First-principles data

At the r²SCAN level, NaGe2SiP3 (space group Pmc21) shows a formation energy of -0.29 eV/atom.
According to r²SCAN, TaCaN2 (space group Pnma, No. 62) has a formation energy of -1.39 eV/atom. Experiment gives TaCaN2 (R-3m) a formation enthalpy of -643.7 kJ/mol (powder, high-temperature oxide melt drop solution calorimetry).
At the r²SCAN level, HfW8 (space group I4/mmm) shows a formation energy of -0.01 eV/atom.
According to r2SCAN+U, MnO5P (space group Pnma, No. 62) has a formation energy of -1.84 eV/atom.